DFT results

- PtTiS$_{4}$ (P2/m, no. 10): vdW-DF-cx calculated direct band gap 0.357 eV
- hexagonal Li3P (P63/mmc), +0.5% biaxial strain in the (11-20) plane: DFT (PBE) calculated direct band gap 2.142 eV
- Al2Ga3N5 (R3m): HSE06+D4 calculated direct band gap 3.615 eV; vs measured: Al0.4Ga0.6N (alloy, wurtzite, P63mc): band gap = 4.22 eV (film, 295 K, optical transmission)
- In$_{2}$GeSiO$_{7}$ (Cm, no. 8): HSE06@PBE calculated direct band gap 3.947 eV
- Be$_{2}$HgCdTe$_{4}$ (P3m1, no. 156): DFT (PBEsol) calculated direct band gap 0.664 eV
- InP, -1% uniaxial strain along [110]: GW (G₀W₀@LDA) calculated direct band gap 0.981 eV; vs measured: unstrained InP (F-43m): band gap = 1.35 eV (300 K)
- PtZrS$_{4}$ (P2/m, no. 10), -3% uniaxial strain along [010]: PBE0@PBE calculated direct band gap 2.336 eV
- SnSiO$_{4}$ (Cmmm, no. 65), +2.4% biaxial strain in the (010) plane: RPBE calculated direct band gap 0.655 eV
- BiAgO$_{2}$ (Pmc2$_{1}$, no. 26): DFT (PBE) calculated direct band gap 0.936 eV
- TiCl$_{4}$ (P2/c, no. 13): DFT (r2SCAN) calculated direct band gap 2.867 eV
- Zn$_{2}$CdMg$_{3}$O$_{6}$ (Cm, no. 8), +2% biaxial strain in the (001) plane, other dimensions held: LAK calculated direct band gap 1.909 eV
- ZrSi3O8 (Cmmm): HSEsol calculated direct band gap 4.737 eV
- VTaO$_{5}$ (Pmc2$_{1}$, no. 26): DFT-LDA calculated direct band gap 1.338 eV
- Ti$_{3}$ZrO$_{8}$ (P2, no. 3), +1.6% uniaxial strain along [001]: DFT (PBEsol) calculated direct band gap 2.709 eV
- Bi$_{3}$LaO$_{8}$ (Cm, no. 8): DFT (PBEsol) calculated direct band gap 1.244 eV
- Al$_{4}$P$_{3}$As (Pm, no. 6), +0.75% biaxial strain in the (100) plane: DFT-LDA calculated direct band gap 1.327 eV
- TiSc$_{2}$PbO$_{6}$ (R32, no. 155), at 6 GPa: DFT (PBE) calculated direct band gap 1.821 eV
- Sn3N4 (P31c): HSE06@PBE calculated direct band gap 1.457 eV; vs measured: Sn3N4 (γ, spinel, Fd-3m): band gap = 1.55 eV
- Cd$_{2}$SSe (P3m1, no. 156): HSE06@PBE calculated direct band gap 1.476 eV
- NaSbF$_{6}$ (Fm$\bar{3}$m, no. 225), +1.6% uniaxial strain along [110]: PBE0@PBE calculated direct band gap 8.215 eV
- Sr$_{2}$K$_{5}$As$_{3}$ (I4/mmm, no. 139): DFT (PBEsol) calculated direct band gap 0.157 eV
- wurtzite CdS (P63mc): GW (G₀W₀@PBE) calculated direct band gap 2.106 eV; vs measured: band gap = 2.4 eV (bulk)
- Mg2Hg4S5Se (P3m1): DFT (PBE) (remark: doubtful: the gap is so narrow that the bands may be crossed or inverted) calculated direct band gap 0.137 eV
- CuAu-ordered InAlAs$_{2}$ (P$\bar{4}$m2, no. 115), +1.6% uniaxial strain along [110], other dimensions held: PBEsol+D3 calculated direct band gap 0.638 eV
- HfGe$_{3}$O$_{8}$ (P$\bar{4}$2m, no. 111): PBE0 calculated direct band gap 4.415 eV
- SnScSbS$_{4}$, two-dimensional (2D) nanosheet: WC calculated direct band gap 1.028 eV
- MgSn$_{5}$S$_{6}$ (P4mm, no. 99): HSE06@PBE calculated direct band gap 0.892 eV
- MoSSe, two-dimensional (2D) nanosheet: DFT (PBEsol) calculated direct band gap 1.705 eV
- Zr$_{2}$BiNaO$_{6}$ (P4mm, no. 99): HSE06@PBE calculated direct band gap 4.434 eV
- Al$_{2}$AsSb (P3m1, no. 156), -2% biaxial strain in the (0001) plane: MS2 calculated direct band gap 0.992 eV
- InNaTe$_{2}$ (I4/mcm, no. 140): DFT (PBE) calculated direct band gap 0.623 eV
- LiAgTa2O6 (R3), -3% biaxial strain in the (0001) plane, other dimensions held: DFT-LDA calculated direct band gap 2.155 eV